DFT results

| Compound | Symmetry | measured | Theory | Atomic volume [Å³ per atom] |
|---|---|---|---|---|
| HeCdV2O6 | C2/m, No. 12 | - | r²SCAN+rVV10 | 13 |
| KGeF5 | P63/mmc | - | GGA-PBE | 32 |
| MnNbV2O6 | R3, No. 146 | - | r²SCAN+rVV10 | 11 |
| SrGeTeO6 | P312, No. 149 | volume 13.34 Å³/atom (diffraction) | HSE | 13 |
| NaTlMnO4 | P-3m1, No. 164 | - | r²SCAN | 15 |
| RbPb2Lu4Te3 | R-3m, No. 166 | - | r²SCAN | 32 |
| ScNi2Ga | P63/mmc | ScNi2Ga (Fm-3m): volume 13.67 Å³/atom (diffraction) | GGA-PBE | 15 |
| pyrite-type NiSe2 | Pa-3, No. 205 | volume 17.67 Å³/atom (diffraction) | GGA-PBE | 17 |
| Ca3AsN | Pm-3m | Ca3AsN (Pnma): volume 21.59 Å³/atom (diffraction) | r²SCAN+rVV10 | 21 |
| BaAlF5 | Pnma | BaAlF5 (P212121): volume 13.55 Å³/atom (diffraction) | r²SCAN | 15 |
| Mn2TiRuO6 | R-3, No. 148 | - | r²SCAN+U | 11 |
| MnCrVO6 | P-1, No. 2 | - | r²SCAN+U | 11 |